Cu2S [P43212] (+1% uniaxial strain along [110]) was studied in PBEsol (remark: without LO-TO splitting), where its highest-frequency Γ mode without LO–TO splitting equals 339 1/cm.
FeCoB<sub>2</sub> [I-4m2] (+2% uniaxial strain along [100]) was studied in PBEsol, where its electronic density of states near the Fermi level (within about 0.2 eV) equals 0.577 states/eV per atom, its spin polarization ratio near the Fermi energy equals -45.08 %, its maximum local spin moment equals 1.523 Bohr magnetons, its total energy per atom referenced to zero strain equals 3.049 meV per atom and its stress along the uniaxial loading direction (positive for tension) equals 6.275 GPa.
Within GW (G0W0 from PBE), SnSi7 [P-43m] (+1.5% uniaxial strain along [110]) is found to have a calculated energy gap of 0.57 eV.
Within PW91, InGaAsSb [Pmm2] (on the lattice of InGaPSb) is found to have a calculated energy gap of 0.00 eV.
GaBP<sub>2</sub> [R3m] (-3% biaxial strain in the (0001) plane) was studied in r2SCAN, where its mean atomic volume equals 15.0 Å^3/atom.
ordered Sc<sub>0.5</sub>Ga<sub>0.5</sub>N [P4/mmm] was studied in PBE, where its C<sub>44</sub> equals 148.1 GPa.
Ti2Ta2Ru5Al [Amm2] (+1% uniaxial strain along [001]) was studied in r2SCAN, where its longest Ru bond length in the first coordination shell equals 3.126 Å and its average transverse strain equals -0.292 %.
Within HSEsol, Na2Mn2AsSb [P4mm] is found to have a calculated energy gap of 1.36 eV.
Within PET-OMat-S (machine-learned potential), PdAgSn2Al2 [P-6m2] (remark: without LO-TO splitting) is found to have a highest-frequency Γ mode without LO–TO splitting of 264 1/cm.
Within PBEsol, Gd<sub>2</sub>SeP [R-3m] (+0.5% biaxial strain in the (0001) plane) is found to have a magnetic moment of 0.00 Bohr magnetons per atom.
Within PBE, TaNbRu2 [P4/mmm] (-1.2% biaxial strain in the (001) plane) is found to have a lowest zone-center optical phonon frequency (negative if imaginary) of 105.0 1/cm.
Within PBE, TiGe [F-43m] (remark: without LO-TO splitting) is found to have a highest-frequency Γ mode without LO–TO splitting of 244 1/cm.
Within PBEsol, ScAl<sub>5</sub>N<sub>6</sub> [R3] is found to have a G<sub>H</sub> of 94.94 GPa, a Hill-averaged Young's modulus of 243.5 GPa, a C<sub>11</sub> of 334.6 GPa, a C<sub>12</sub> of 149.2 GPa and a C<sub>13</sub> of 122.3 GPa.
Al<sub>4</sub>O<sub>3</sub> [P2<sub>1</sub>/m] was studied in PBE+D3(BJ), where its average first-shell bond length around the Al site equals 2.052 Å.
AuZn3 [Pm-3m] (on the lattice of AuCu3) was studied in r2SCAN, where its electronic density of states near the Fermi level (within about 0.2 eV) equals 0.195 states/eV per atom, its G<sub>H</sub> equals 59.28 GPa, its Hill-averaged Young's modulus equals 163.1 GPa, its C<sub>11</sub> equals 268.5 GPa, its C<sub>12</sub> equals 193.7 GPa and its C<sub>44</sub> equals 80.76 GPa.
Within PET-MAD-S 1.6 (machine-learned potential), ordered Ta<sub>0.5</sub>Nb<sub>0.5</sub>C [P-6] is found to have a formation energy per atom of -0.28 eV/atom.
Within MS2, VInP2I2 [P-6m2, No. 187] is found to have a calculated energy gap of 0.00 eV.
Ge<sub>2</sub>SbScTe<sub>5</sub> [P3m1] was studied in SCAN, where its calculated direct band gap equals 0.354 eV.
Measurements on CoFe (wairauite, Pm-3m) find a density of 8.23 g/cm³ (calculated from X-ray cell). Within PBEsol, CoFe [R-3m] is found to have a crystallographic density D<sub>x</sub> of 8.810 g/cm³, a mean NN distance of 2.475 Å, an a of 2.490 Å, a c lattice constant of 12.09 Å and an average distance from the Co site to its 12 nearest neighbors of 2.482 Å.
ordered Ta<sub>0.5</sub>Nb<sub>0.5</sub>N [Cm] was studied in r2SCAN, where its mean atomic volume equals 13.0 Å^3/atom.
Within SevenNet-0 (machine-learned potential), AuAgO [F-43m] is found to have a formation energy per atom of 0.33 eV/atom.
Y<sub>2</sub>MnCoPb<sub>2</sub> [P-4m2] was studied in RPBE, where its magnetic moment equals 0.78 Bohr magnetons per atom.
In experiments on CdSnO3 (phase not stated), the bulk modulus is 185 GPa. CdSnO<sub>3</sub> [R32] was studied in PBEsol, where its bulk modulus K equals 153 GPa.
In the lab, MnZn3 (α) shows an ordered moment of 2.5 μB (for Mn, neutron diffraction). MnZn<sub>3</sub> [R-3m] was studied in PBE (remark: not the ground state), where its electronic density of states near the Fermi level (within about 0.2 eV) equals 0.645 states/eV per atom, its Fermi velocity averaged over the Fermi surface equals 4.146 10⁵ m/s, its spin polarization ratio near the Fermi energy equals -19.25 %, its maximum local spin moment equals 2.839 Bohr magnetons and its energy difference ΔE with respect to the P63/mmc phase equals 105.5 meV per atom.
CuSnO<sub>2</sub> [P4/nmm] was studied in vdW-DF-cx, where its mean atomic volume equals 14.2 Å^3/atom.
AgInO<sub>3</sub> [R3m] was studied in revPBE, where its electronic density of states near the Fermi level (within about 0.2 eV) equals 0.280 states/eV per atom.
ordered Ta<sub>0.4</sub>Nb<sub>0.6</sub>N [R-3m] was studied in MS2, where its mean atomic volume equals 10.6 Å^3/atom.
Within rev-vdW-DF2, orthorhombic SiSe2 [Ibam] (+3% biaxial strain in the (100) plane, other dimensions held) is found to have a lowest zone-center optical phonon frequency (negative if imaginary) of 48.69 1/cm.
Experimentally, MnCl2 (C19, R-3m) has a density of 2.977 g/cm³. MnCl<sub>2</sub> [P-3m1] was studied in rev-vdW-DF2 (remark: not the ground state), where its crystallographic density D<sub>x</sub> equals 3.119 g/cm³, its mean NN distance equals 2.530 Å, its a equals 3.660 Å, its c lattice constant equals 5.773 Å and its closest interatomic contact involving manganese equals 2.530 Å.
Measurements on Na (Im-3m) find a C44 of 4.19 GPa (cubic, single crystal, 299 K) and a Poisson's ratio of 0.34. Na [Im-3m] was studied in PBE, where its C<sub>44</sub> equals 6.11 GPa and its Poisson's ratio (Hill) equals 0.344.
KMgScN<sub>2</sub> [P-4m2] (+1.6% uniaxial strain along [001]) was studied in PBEsol (remark: without LO-TO splitting), where its highest-frequency Γ mode without LO–TO splitting equals 503 1/cm.
Experiment gives SbTeI (C2/m) a volume of 34.63 Å³/atom (diffraction). SbTeI [P2<sub>1</sub>/c] was studied in r²SCAN+D3(BJ), where its mean atomic volume equals 37.9 Å^3/atom.